Simulation summary

Within GGA-PBE, BaSrTi2O6 [Fm-3m] (+4.5% biaxial strain in the (001) plane) is found to have a V/N of 13.5 Å³/atom. Within r²SCAN, NaCl-type NaBr is found to have a V/N of 26.3 Å³/atom. In the lab, it shows a volume of 26.65 Å³/atom (305 K, diffraction). Within EAM (force field), TiCo2Al [P4/mmm] (remark: doubtful: it relaxed to a cell whose proportions differ from the given one's by over 8%) is found to have a V/N of 13.9 Å³/atom. alpha-Al2O3 [R-3c] was studied in LDA, where its V/N equals 8.3 Å³/atom. In experiments on it, the volume is 8.48 Å³/atom (diffraction). Sc2PtZn [Fm-3m] was studied in LDA, where its V/N equals 17.0 Å³/atom. Within GFN1-xTB (tight binding), CoNi3Si4 [Pmc21] (remark: doubtful: it relaxed to a cell whose proportions differ from the given one's by over 8%) is found to have a V/N of 13.4 Å³/atom. Within SevenNet-l3i5 (machine-learned potential), ordered Hf0.5Zr0.5O2 [I4_1/a] (+1.5% biaxial strain in the (001) plane) is found to have a V/N of 11.8 Å³/atom. Ba3NiTa2O9 [P-3m1] was studied in GGA-PBEsol, where its V/N equals 13.3 Å³/atom. In experiments on it, the volume is 13.53 Å³/atom (diffraction). Na2Be3S4 [P-6m2] (+2.4% biaxial strain in the (0001) plane) was studied in GGA-PBEsol, where its V/N equals 20.6 Å³/atom. CsCl-type ZrCu (+0.75% biaxial strain in the (001) plane) was studied in r²SCAN, where its V/N equals 17.3 Å³/atom. In6PAs5 [P3m1] was studied in r²SCAN, where its V/N equals 28.0 Å³/atom. CdHgBr2I2 [Pmm2] was studied in PET-OMAD-S+D3(BJ) (machine-learned potential), where its V/N equals 33.4 Å³/atom. La3FeAl2O9 [P4/mmm] (+1% biaxial strain in the (110) plane) was studied in SevenNet-0 (machine-learned potential), where its V/N equals 11.6 Å³/atom. Within GGA-PBEsol, GdOF [R-3m] is found to have a V/N of 13.6 Å³/atom. Within GGA-PBEsol, NbWCo4 [F-43m] (-3% uniaxial strain along [001]) is found to have a V/N of 11.8 Å³/atom. TiSiO4 [P63mc] (-0.5% biaxial strain in the (0001) plane) was studied in MACE-MPA-0+D3(BJ) (machine-learned potential), where its V/N equals 20.6 Å³/atom.